orthorhombic Sr(VO)2(PO4)2 (space group Fdd2) by r2SCAN+U → cell volume per atom 11.5 Å³/atom [measured: volume 11.50 Å³/atom (293 K, diffraction)]
orthorhombic SmAsS (space group Pnma) by r2SCAN meta-GGA → cell volume per atom 21.9 Å³/atom [measured: volume 21.47 Å³/atom (diffraction)]
orthorhombic hafnium tungsten oxide (HfW2O6) (space group Pbcn) by r2SCAN meta-GGA → cell volume per atom 11.5 Å³/atom
trigonal lanthanum magnesium silicide (LaMgSi2) (space group P-3m1) by r2SCAN meta-GGA → cell volume per atom 23.6 Å³/atom
ScZrMnB6 (space group Pbam) by r2SCAN meta-GGA → cell volume per atom 9.3 Å³/atom
W3Ge2 (space group C2/m) by r2SCAN meta-GGA → cell volume per atom 15.4 Å³/atom
trigonal PbTiTeO6 (space group P-31c) by r2SCANh → cell volume per atom 14.0 Å³/atom
Pd2Hg3 (space group P4/nmm) by r2SCAN+rVV10 → cell volume per atom 19.8 Å³/atom
tetragonal Y-Ag compound YAg3 (space group I4/mmm), nonmagnetic calculation by r2SCAN meta-GGA → cell volume per atom 20.1 Å³/atom
CuAuCrO5 (space group P-1) by r2SCAN+U → cell volume per atom 15.9 Å³/atom
rhombohedral Bi2TeSe6 (space group R-3m) by r2SCAN+rVV10 → cell volume per atom 27.6 Å³/atom
tetragonal CoWBO6 (space group P4/nnc) by r2SCAN+U → cell volume per atom 12.5 Å³/atom